Calculated properties

Compound & Symmetry & System & Method & Result & measured \\
\hline
NiAs-type magnesium telluride & - & - & r²SCAN & volume 26.3 Å3/atom & MgTe (P63mc): volume 33.00 Å³/atom (diffraction) \\
rhombohedral Cd4GeTe5 & R-3m & on the lattice of Cd4SnTe5 & HSE & density of states within about 0.2 eV of the Fermi energy 0.167 states/eV per atom & - \\
monoclinic ordered LaZnIn0.25Ga0.75 & Pm & - & PET-OMat-S (machine-learned potential) & bulk modulus B_0 51 GPa & - \\
Ag & Fm-3m & - & MS-PBEl & density of states within about 0.2 eV of the Fermi energy 0.263 states/eV per atom; Fermi-surface average of v_F 14.34 10⁵ m/s & - \\
tetragonal GeRh4TiZn2 & I4mm & - & r²SCAN & density of states within about 0.4 eV of the Fermi energy 0.307 states/eV per atom; relative energy vs. the P4/mmm ordering with 100% heteroatomic pairs -7.898 meV atom⁻¹ & - \\
orthorhombic Ge2PbSi5 & Pmm2 & - & B1WC & E_onset (α = 10 μm⁻¹) 2.206 eV; R at 589 nm 39.98 %; refractive index at 589 nm 4.410; k at 589 nm 0.354; refractive index at 193 nm 1.155; k at 193 nm 2.977 & - \\
tetragonal Al3CoNi2 & P4/mmm & on the lattice of Pt2CoAl3 & GGA-PBEsol & second-order elastic constant C33 100.1 GPa; second-order elastic constant C44 78.40 GPa; Voigt-Reuss-Hill Poisson ratio ν_VRH 0.245; v_L (polycrystal) 5.611 km s⁻¹; polycrystalline transverse sound velocity 3.261 km s⁻¹; elastic Debye temperature θ_D 455.0 K & - \\
GeC & P3m1 & at 2 GPa & HSE & volume 11.7 Å3/atom & - \\
orthorhombic BCo2Fe & Pnma & - & TASK & density of states within about 0.4 eV of the Fermi energy 0.645 states/eV per atom; electron spin polarization in an energy window around E_F -60.91 % & - \\
tetragonal CoSi2V5 & P-4m2 & - & GGA-PBEsol & volume 12.1 Å3/atom & - \\
rhombohedral SnU & R-3m & +1.6% uniaxial strain along [0001] & WC & density of states within about 0.2 eV of the Fermi energy 2.183 states/eV per atom; Fermi-surface average of v_F 2.401 10⁵ m/s; electron spin polarization in an energy window around E_F 53.91 %; largest atomic spin magnetic moment 1.740 μB & - \\
monoclinic O9Pb3SnTiZr & Cm & -1% biaxial strain in the (010) plane & HSE & calculated E_gap 3.67 eV & - \\